First-principles data

crystal, space group, system, functional, remark, result, measured
BeMg3Se4, No. 121, in the BeMg3S4 lattice, evGW0@r2SCAN, -, computed direct band gap 4.370 eV, -
LaAgCdSb2, No. 156, -, LDA, -, computed direct band gap 0.476 eV, -
TaMoCN, No. 160, -, HSE06, -, average DOS within approximately ±0.2 eV of the Fermi level 0.264 states/eV per atom; average electron speed at the Fermi level 7.267 10⁵ m/s, -
CrCo2In, No. 225, in the TiCo2In lattice, r2SCAN, without LO-TO splitting, highest-frequency Γ mode without LO–TO splitting 229 1/cm, -
CoNi5Al2, I4/mmm, -, PBEsol, -, net magnetic moment μ 0.32 μB/atom, -
Mg3ZnS2Te2, R3m, -, PET-OMat-S (machine-learned potential), -, elastic constant C44 11.00 GPa; νH 0.341; polycrystalline longitudinal elastic wave velocity vl 4.291 km s⁻¹; transverse wave speed cT in a polycrystalline solid 2.110 km s⁻¹; Debye temperature (elastic) 234.0 K, -
ZrSnTe4, No. 156, -, HSE12+SOC, -, computed band gap 0.00 eV, -
KInS, P21/m, +2% biaxial strain in the (001) plane, PBEsol, -, computed band gap 0.81 eV, -
TiMnIrSn, F-43m, -, PBEsol, without LO-TO splitting, highest-frequency Γ mode without LO–TO splitting 239 1/cm, -
ScZr2Al, No. 123, -, HSE06, doubtful: it includes the strain energy of another functional's geometry, enthalpy of formation -0.23 eV/atom, -
MgCdTe2, No. 6, -, TM, -, average volume per atom 33.5 Å3/atom, -
Cs3H2F, Immm, "+1.5% biaxial strain in the (001) plane, other dimensions held", PBEsol, -, low-frequency dielectric constant 11.9, -
1T-TiTe2, P-3m1, -, LDA, -, average volume per atom 24.4 Å3/atom, volume 26.76 Å³/atom (diffraction)
CsYLuF7, Amm2, -, r2SCAN, -, a-axis lattice constant 4.350 Å; unit-cell edge length b 6.935 Å; lattice constant c 11.46 Å; ρ_calc 5.088 g/cm3; mean nearest-neighbour (NN) spacing 2.278 Å, -
Ti2WPd3Ge3, Amm2, -, r2SCAN, -, computed band gap 0.00 eV, -
Pb4HgSe2Te3, No. 160, -, HISS, -, average volume per atom 31.6 Å3/atom, -
ZnCd3C4N8, No. 166, -, HSE06, -, computed band gap 3.38 eV, -
α-Ga2O3, R-3c, -, r2SCAN, -, "wavenumber of the lowest-lying optical phonon at the Brillouin zone centre (negative if imaginary) 159.1 1/cm; directionally averaged lattice thermal conductivity κL at 300 K 15.48 W/(m·K); κL (⊥ c, 300 K) 14.45 W/(m·K); κph ∥ c at 300 K 17.54 W/(m·K); mean κ_lat of the monoisotopic crystal at T = 300 K 15.61 W/(m·K)", "Ga2O3 (β, C2/m): thermal conductivity 21 W/(m K), thermal conductivity 0.2 W/(cm K)"
Na8Se3S, No. 221, -, PBEsol, -, average volume per atom 25.0 Å3/atom, -
CaMgSbCl, R-3m, -, r2SCAN+D3(BJ), -, hole effective mass mh* harmonically averaged over directions 0.459 m_e, -
Cu2SbPS8, No. 5, -, HSE06+D3(BJ), -, computed band gap 1.54 eV, -
Ta3Ga2, No. 127, -, PBEsol, -, average DOS within approximately ±0.2 eV of the Fermi level 0.320 states/eV per atom; isotropic shear modulus μ (Hill approximation) 120.1 GPa; Young's modulus (Voigt–Reuss–Hill average) 300.8 GPa; elastic constant C11 352.0 GPa; elastic constant C12 125.3 GPa; elastic constant C13 141.0 GPa, -
ZnSiF6, Fm-3m, -, HSE06, -, average volume per atom 12.9 Å3/atom, -
TaRuCu2, No. 139, -, PET-MAD-S 1.6 (machine-learned potential), -, bulk modulus B0 189 GPa, -
La2ZnSi, No. 26, -, PBEsol, -, Debye temperature (elastic) 226.0 K, -
dipotassium diselenide (KSe), No. 187, -, PBEsol, without LO-TO splitting, highest-frequency Γ mode without LO–TO splitting 226 1/cm, -
Ga2AlN3, No. 119, +0.8% strain applied along the [110] axis, WC, -, strain energy per atom 0.386 meV/atom; longitudinal stress in uniaxial tension (+) or compression (−) 1.400 GPa, -
Hf2ScMn3Ge3, No. 38, -, r2SCAN, -, average DOS within approximately ±0.4 eV of the Fermi level 0.537 states/eV per atom; spin polarisation near the Fermi level -29.52 %; frequency of the highest optical mode at Γ in the computed cell 259.1 1/cm; largest local magnetic moment (spin contribution) 3.563 μB; alloy formation enthalpy from the P-62m parent compounds ScMnGe and HfMnGe 4.748 meV/atom, -
In6NP4As, No. 156, 0.5 GPa, GFN1-xTB (tight binding), -, wavenumber of the lowest-lying optical phonon at the Brillouin zone centre (negative if imaginary) 14.47 1/cm, -
Cs2KMoBrF5, No. 107, -, r2SCAN+D3(BJ)-ATM, -, average volume per atom 23.3 Å3/atom, -
TiTa3, No. 71, 8 GPa, PBEsol+DMFT, -, max. long-lived d moment (PM state) 0.206 μB; maximum equal-time d-shell moment 1.620 μB; effective mass enhancement 1.056, -
Ni2PdS4, No. 65, 12 GPa, PBEsol, -, average volume per atom 13.4 Å3/atom, -